formula, symmetry, case, functional, remark, result, measured
tetragonal Pt5InSi, P4/mmm, -, r²SCAN, -, energy of formation -0.50 eV/atom, -
CuGe7V16O48, P-1, -, r²SCAN+U, -, energy of formation -2.18 eV/atom, -
rhombohedral BiMo6Te6I, R-3, -, rev-vdW-DF2, -, energy of formation -0.16 eV/atom, -
monoclinic SrCa(O2)2, C2, -, r²SCAN, -, energy of formation -2.11 eV/atom, -
monoclinic Mg11PtW12O48, C2, -, r²SCANh, -, theoretical band gap with spin-orbit coupling 1.62 eV; density 7.25 g/cm³; energy above competing phases 26 meV/atom, -
rhombohedral Ca3MoO6, R-3, -, r²SCAN+U, -, mean surface energy of the equilibrium shape 0.98 J/m²; share of the equilibrium shape on its main form of face 40 %; flatness of the equilibrium shape 1; elongation of the equilibrium shape 1; sphericity of the equilibrium shape 0.94; formation energy of a 5 nm particle -2.810 eV per atom, -
cubic Li3MnAg4Sn4, P-43m, -, r²SCAN, -, density 6.30 g/cm³; energy above competing phases 130 meV/atom; cohesive energy 2.77 eV/atom; states at Fermi level 0.38 per eV per atom, -
NiAu2Tl3In3, P-62m, -, GGA-PBEsol, -, density 12.02 g/cm³; energy above competing phases 121 meV/atom; states at Fermi level 0.51 per eV per atom, -
monoclinic Ag2Hg2SiTeS4, P21, -, r²SCAN, -, theoretical least direct gap 1.05 eV, -
orthorhombic TiNbAl2, Amm2, -, r²SCAN, -, mean energy of a set of vacancies 2.17 eV, -
triclinic Sn28O41Se, P1, -, rev-vdW-DF2, -, net moment 0.00 μB/atom, -
trigonal LiScCo2Sn2 (0001), P-3m1, -, r²SCAN, "on (0001), next to Co and Sc", energy of H2's fragments side by side in r2SCAN 0.12 eV, -
triclinic Gd7Cu16AuO32, P1, -, r²SCAN+U, -, volume 11.1 Å³/atom, -
tetragonal VNF, P4/mmm, -, r²SCAN, -, volume 10.0 Å³/atom, -
hexagonal LiNbSeS, P63mc, -, r²SCAN+rVV10, -, density 5.19 g/cm³; energy above competing phases 40 meV/atom; cohesive energy 4.89 eV/atom, -
orthorhombic Lu2Co3O7, Pnnm, -, r²SCAN, -, density 7.64 g/cm³; energy above competing phases 143 meV/atom; cohesive energy 5.82 eV/atom, -
BiTa3Sb12O32, P1, -, r²SCAN, -, net moment 0.00 μB/atom, -
tetragonal Sc2Sb, P4/nmm, -, r²SCAN, -, volume 23.2 Å³/atom, "volume = 23.09 Å³/atom (293 K, diffraction)"
La2Ru2Ga3, P-1, -, r²SCAN, -, adsorption energy of H by r2SCAN -0.50 eV, -
ThB4O8, Pnma, -, HSE, -, net moment 0.00 μB/atom, -
rhombohedral HfTiRu4Ge2 (01-15), R-3m, -, r²SCAN, -, surface energy 2.51 J/m2, -
tetragonal Lu2TiTa2Si4, P41212, -, r²SCAN, -, volume 17.1 Å³/atom, -
orthorhombic PtSbAs, Pnma, -, r²SCAN, -, volume 22.1 Å³/atom, -
orthorhombic Zr3Ga2Ge3Te, Pmmn, -, r²SCAN, -, energy of formation -0.67 eV/atom, -
rhombohedral Li2Pt3As (0001), R-3m, -, r²SCAN, "on (0001), S next to Li and Pt, H to Pt", energy of H2S's fragments side by side in r2SCAN -0.82 eV, -
tetragonal AgCuIn2Se4, I-4, "V(Ag)^{0}, Ag-rich", r²SCAN, -, defect formation energy 0.42 eV, -
trigonal V3OsBe8 (11-22), P3m1, -, r²SCAN, -, surface energy 3.29 J/m2, -
cubic calcium metagermanate perovskite, -, -, r²SCAN+rVV10, -, energy of formation -2.50 eV/atom, "CaGeO3 (triclinic, P-1): formation enthalpy = -1285.3 kJ/mol (298 K)"
olivine-type Cd2GeO4, Pnma, -, r²SCAN, -, net moment 0.00 μB/atom, -
trigonal NaCuNb2S4, P3m1, -, r²SCAN, -, volume 17.2 Å³/atom, -
monoclinic Al14O20(O2), C2/m, no spin, r²SCAN, -, energy of formation -3.14 eV/atom, -
Ca2AgTaO6, P21/m, (010) surface, r²SCAN, -, surface energy 1.17 J/m2, -